Computed values

According to hybrid DFT (HSE06), Lu6Se5 [No. 12] (under biaxial strain of -1.6% in the (001) plane) has a calculated E_gap of 0.00 eV.
At the CHGNet 0.3.0 (machine-learned potential) level, B2 ZnLu (under biaxial strain of -1.6% in the (001) plane) shows an E(ε) − E(0) of 1.807 meV/atom and an average in-plane stress (tensile positive) of -0.836 GPa.
At the MACE-MPA-0 (machine-learned potential) level, ordered Si0.125Ge0.875 [No. 115] (+1.5% [001] uniaxial strain) shows an average volume per atom of 23.0 A^3/atom.
At the mBEEF level, CS2 [P42/mnm] (remark: doubtful) shows a hole conductivity effective mass (directional harmonic mean) of 1.268 m0.
According to hybrid DFT (HSE06), ZrPt6Ag [P4/mmm] (-2.4% biaxial strain in the (001) plane) has a density of electronic states g(E) within roughly 0.2 eV on either side of the Fermi level of 0.549 states/eV per atom.
At the SG4 level, Tl2AsBi [I-42d] (-1.2% biaxial strain in the (110) plane) shows a density of electronic states g(E) within roughly 0.2 eV on either side of the Fermi level of 0.173 states/eV per atom.
According to BEEF-vdW, ZnNb4 [No. 69] has a density of electronic states g(E) within roughly 0.2 eV on either side of the Fermi level of 0.944 states/eV per atom.
According to PET-OMat-S (machine-learned potential), In2FeS4 [No. 82] has a bulk modulus B of 33 GPa.
At the DFT (PBEsol) level, NiPt4Co2Mn [No. 10] shows a Mn-site bond length averaged over the 12 nearest neighbours of 2.654 Å.
At the DFT (r2SCAN) level, Ag2Te2S [C2/m] (+3% uniaxial strain along [010], other dimensions held) shows a density of electronic states g(E) within roughly 0.2 eV on either side of the Fermi level of 0.459 states/eV per atom, an E(ε) − E(0) of 4.409 meV/atom and an applied uniaxial stress (σ > 0 for tension) of 1.708 GPa.
At the hybrid DFT (HSE06) level, Ni5Cu2 [Immm] shows a calculated E_gap of 0.00 eV.
When unstrained Ni0.5Pt0.5 (alloy, Fm-3m) is measured, the saturation moment per atom is 0.22 μB (average moment per atom). According to DFT (LDA), NiPt [No. 59] (+2% [001] uniaxial strain) has a net spin moment of 0.42 μ_B/atom.
At the DFT (r2SCAN) level, Ba2BiSbO2Te3 [Cm] shows a ρ of 6.201 g/cm^3, an average nearest-neighbor distance ⟨dNN⟩ of 2.530 Å, a cell parameter a of 14.61 Å, a b of 4.379 Å, a unit cell dimension c of 10.09 Å and a lattice angle β of the conventional cell of 122.2 °.
In the lab, CuBiS2 (Pnma) shows a formation enthalpy of -138.2 kJ/mol (298 K, EMF). According to DFT (LDA), CuBiS2 [I-42d] (remark: doubtful: it includes the strain energy of another functional's geometry) has a formation energy of -0.24 eV/atom.
According to HSE12s, LaPdZn [Pnma] (+2% uniaxial strain along [001]) has a calculated E_gap of 0.00 eV.
At the rVV10 level, PdMn [No. 123] (under 6 GPa) (remark: not the ground state) shows a net spin moment of 2.16 μ_B/atom.